AuCV2 (P63/mmc, #194) | r2SCAN | density: 10.44 g/cc | formation energy with respect to competing phases: 8 meV atom⁻¹ | E_coh: 5.54 eV atom⁻¹ | density of states at the Fermi energy: 0.51 per eV per atom
calcium difluoride (CaF2) (Pnma, #62) | HSE06 (remark: without LO-TO splitting) | highest optical phonon frequency at Γ: 420 cm⁻¹ [experiment: CaF2 (fluorite, Fm-3m): highest zone-centre phonon 320 cm⁻¹ (Raman spectroscopy)]
Ca3Rh2O6 (C2/m) | r2SCAN | volume: 12.5 Å³ per atom
ZnBe3Te4 (I-42m) | r²SCAN, of the electrons alone | refractive index n: 2.672 | Δn: 0.012
O12P3Ti2Tl (R-3c, #167) | DD-r²SCANH with spin-orbit coupling | Eg^dir − Eg (DD-r2SCANH): 0.03 eV
cubic Laves phase LaNi2 | r²SCAN+rVV10 | formation energy from the elements: -0.26 eV atom⁻¹ [experiment: LaNi2 (phase not stated): formation enthalpy -59.9 kJ/mol, or -0.207 eV/atom]
AsCuSiZr (P4/nmm, #129), pair: As Si | a learned potential, in random cells that it relaxed and DFT didn't | MLIP ordering energy: 40 meV atom⁻¹
SrB2S4 (R3c) | r2SCAN | formation energy from the elements: -1.08 eV atom⁻¹